{"compound": "Na3TaNb2O9", "space_group": "Cmmm", "method": "HSE06@PBE", "calculated minimum direct band gap [eV]": 3.969}
{"compound": "ordered AlTe0.5Se0.375S0.125", "space_group": "P3m1", "system": "biaxially strained by -1.2% in the (0001) plane", "method": "HSE06@PBE", "calculated minimum direct band gap [eV]": 2.058}
{"compound": "AsI3", "space_group": "R-3", "method": "HSE06@PBE", "calculated minimum direct band gap [eV]": 2.925}
{"compound": "SnSiO4", "space_group": "I41md", "method": "GW (G₀W₀@PBE)", "calculated minimum direct band gap [eV]": 4.716}
{"compound": "calcium fluoride", "space_group": "Fm-3m", "method": "PBE+D3", "calculated minimum direct band gap [eV]": 7.445, "measured": "smallest direct gap = 12.1 eV (far-UV reflectance)"}
{"compound": "AlB5N6", "space_group": "Amm2", "method": "HSE06@PBE", "calculated minimum direct band gap [eV]": 4.479}
{"compound": "Sr2ZnN2", "space_group": "I4/mmm", "system": "biaxially strained by +2% in the (100) plane", "method": "HSE06@PBE", "calculated minimum direct band gap [eV]": 1.575}
{"compound": "hexagonal boron nitride", "system": "biaxially strained by -3% in the (0001) plane", "method": "rev-vdW-DF2", "calculated minimum direct band gap [eV]": 3.766, "measured": "BN (hexagonal (layered), P63/mmc): smallest direct gap = 6.42 eV (film, 300 K, photocurrent excitation spectroscopy)"}
{"compound": "HfSi2O6", "space_group": "C222", "system": "+3.6% shear strain between [100] and [010]", "method": "HSE06@PBE", "calculated minimum direct band gap [eV]": 7.001}
{"compound": "VPO5", "space_group": "C2/m", "system": "+3% shear strain between [010] and [100]", "method": "DFT-HSE06", "calculated minimum direct band gap [eV]": 3.562}
{"compound": "ordered HfS1.5Se0.5", "space_group": "P3m1", "method": "GW (G₀W₀@LDA)", "calculated minimum direct band gap [eV]": 2.148}
{"compound": "HfZrO4", "space_group": "R-3m", "system": "at 4.5 GPa", "method": "DFT-r2SCAN", "calculated minimum direct band gap [eV]": 4.203}